Computed values

PET-OMat-S+D3(BJ) (machine-learned potential) predicts that phosphorus pentafluoride (#87) has a K0 of 21 GPa.
Tersoff (force field) predicts that GeSi₁₁ (#8) (remark: without LO-TO splitting) has a maximum zone-center phonon frequency (no LO-TO splitting) of 531 1/cm.
LAK predicts that aluminum (#229) has a density of electronic states g(E) within roughly 0.2 eV on either side of the Fermi level of 0.385 states/eV per atom and an E − E_fcc of 114.7 meV atom⁻¹.
PBE predicts that Na₄SiCS₆ (#5) has a formation energy of -0.83 eV per atom.
PBE predicts that ferroelectric lithium tantalate (biaxial ε∥ = +3.6%, (0001) plane) (remark: doubtful) has an electron effective mass of 1.03 m0.
r2SCAN gives ordered Cd₀.₄Zn₀.₆S₀.₆Se₀.₄ (#160) (uniaxial [0001] strain of -3%) a strain-induced change in total energy of 6.310 meV atom⁻¹ and a uniaxial stress (tension positive) of -2.746 GPa.
LDA gives ReMoTe₄ (#187) a net spin moment of 0.00 μ_B/atom.
MACE-MPA-0 (machine-learned potential) predicts that Al8As7Sb (Pm) (+2.4% uniaxial strain along [010], other dimensions held) has a strain-induced change in total energy of 5.035 meV atom⁻¹ and a uniaxial stress (tension positive) of 2.735 GPa.
vdW-DF gives ZnSnO₂ (#99) a harmonic mean of the directional hole effective masses of 1.602 m0.
PBE gives AuCuGe2 (P-3m1) (+2% biaxial strain in the (10-10) plane) an average volume per atom of 18.2 Å3/atom.
MACE-MPA-0 (machine-learned potential) predicts that PtIrSi₂ (#11) (biaxial ε∥ = +1%, (010) plane) has an average volume per atom of 15.0 Å3/atom.
PET-OMat-S (machine-learned potential) gives ordered W₀.₅Mo₀.₅O₃ (#129) a lowest zone-center optical phonon frequency (negative if imaginary) of -116.1 1/cm.
GFN1-xTB (tight binding) predicts that ordered Ge₀.₃Si₀.₇ (#44) (biaxial ε∥ = +1.5%, (001) plane) has a harmonic mean of the directional hole effective masses of 0.240 m0, a strain-induced change in total energy of 3.746 meV atom⁻¹ and a mean in-plane stress σ∥ (positive = tensile) of 1.727 GPa.
MACE-MPA-0 (machine-learned potential) gives Co₆TiMgC₂ (#123) a C44 of 63.18 GPa.
PBE predicts that BaPbF2Cl2 (R-3m) (remark: doubtful) has a harmonic mean of the directional hole effective masses of 3.140 m0.
PBE gives HgRu₃C (#221) (uniaxial [110] strain of -3%) a density of electronic states g(E) within roughly 0.2 eV on either side of the Fermi level of 1.267 states/eV per atom, a strain-induced change in total energy of 10.10 meV atom⁻¹ and a uniaxial stress (tension positive) of -8.267 GPa.
r²SCAN+D3(BJ) gives Na₄SeSO₈ (#22) (uniaxial [100] strain of -3.6%) a calculated direct band gap of 4.850 eV.
PW91 predicts that a sheet of HfTiS2Se2 has a calculated band gap of 0.20 eV.
SCAN predicts that CuCoMn₂Sb₂ (#160) (remark: doubtful: it includes the strain energy of another functional's geometry) has a formation energy of -0.19 eV per atom.
MS2 gives Bi₂SnZn (#160) a density of electronic states g(E) within roughly 0.2 eV on either side of the Fermi level of 0.155 states/eV per atom and a ⟨vF⟩ of 6.201 10⁵ m/s.
PET-OMat-S (machine-learned potential) gives SnRuS₄ (#65) (remark: without LO-TO splitting) a maximum zone-center phonon frequency (no LO-TO splitting) of 386 1/cm.
HSE06@PBE gives ordered In₀.₇₅Al₀.₂₅P (#38) (uniaxial [010] strain of -2%) a calculated direct band gap of 1.667 eV. As measured, In0.75Al0.25P (alloy, P63mc) has a band gap of 2.05 eV (nanostructure, 300 K, cathodoluminescence).
HSE06 predicts that a 2D sheet of cadmium bromide (strained +0.75% along both in-plane axes) has a valence band maximum below the vacuum level of 8.10 eV.
PBEsol gives Cd3S2Se (Cm) (-2.25% biaxial strain in the (100) plane) an average volume per atom of 25.4 Å3/atom.